Calculated properties

Within PBEsol, Fe3N (P6322) is found to have a DOS within ~0.4 eV of EF of 0.917 states/eV per atom, a spin polarisation in the vicinity of the Fermi level of -36.34 % and a largest atomic spin magnetic moment of 1.952 μB. When it is measured, the ordered moment is 2.2 μB (powder, for Fe, 4.2 K, time-of-flight neutron diffraction).

Within PBEsol, TiSe(100) surface (Pnma) (t_film = 12.8 Å) is found to have a DOS within ~0.2 eV of EF of 0.962 states/eV per atom.